| compound | symmetry | case | experiment | functional | remark | top zone-centre optical mode [1/cm] |
|---|---|---|---|---|---|---|
| In3GaSe2S2 | P3m1 | at 3 GPa | - | PET-MAD-S 1.6+D3(BJ) (machine-learned potential) | without LO-TO splitting | 312 |
| CuAu-ordered InGaSb2 | P-4m2 | -1% biaxial strain in the (001) plane | - | LDA | without LO-TO splitting | 212 |
| monoclinic La₂GaAlSe₆ | C2/m | - | - | MACE-MPA-0 (machine-learned potential) | doubtful: it relaxed to a cell whose proportions differ from the given one's by over 8%; without LO-TO splitting | 307 |
| orthorhombic Pb₂HfSnO₆ | Pmm2 | - | - | SevenNet-0 (machine-learned potential) | without LO-TO splitting | 691 |
| trigonal Cd₂ZnBr₆ | P3̄m1 | - | - | PET-OMAD-S+D3(BJ) (machine-learned potential) | without LO-TO splitting | 200 |
| rhombohedral Co₃PtSi₄ | R3 | - | - | GFN1-xTB (tight binding) | without LO-TO splitting | 391 |
| trigonal GeSi₂ | P3m1 | uniaxial strain ∥ [0001]: -3%, transverse dimensions constant | - | PET-OMat-S (machine-learned potential) | without LO-TO splitting | 495 |
| cubic Sr₂LaIn | Fm3̄m | - | - | PET-OMat-S (machine-learned potential) | without LO-TO splitting | 95 |
| Ti₄AlN₃ MAX phase | - | - | highest zone-centre phonon = 596 cm⁻¹ (highest Raman-active mode, E1g, Raman spectroscopy) | PBEsol | without LO-TO splitting | 624 |
| tetragonal Pt₈Al₂Te | P4/mmm | - | - | SevenNet-0 (machine-learned potential) | without LO-TO splitting | 210 |
| antifluorite Li₂S | - | - | highest zone-centre phonon = 373 cm⁻¹ (powder, Raman spectroscopy) | r2SCAN+D3(BJ) | without LO-TO splitting | 396 |
| hexagonal TiSiC₂ | P6₃mc | under uniaxial strain of -1.5% in the [0001] direction | - | PBE | without LO-TO splitting | 801 |